Simulation summary

Nd4N2Se3 (C2/c, no. 15) / r²SCAN / V/N 24.1 A^3/atom [measured: volume = 23.47 Å³/atom (diffraction)]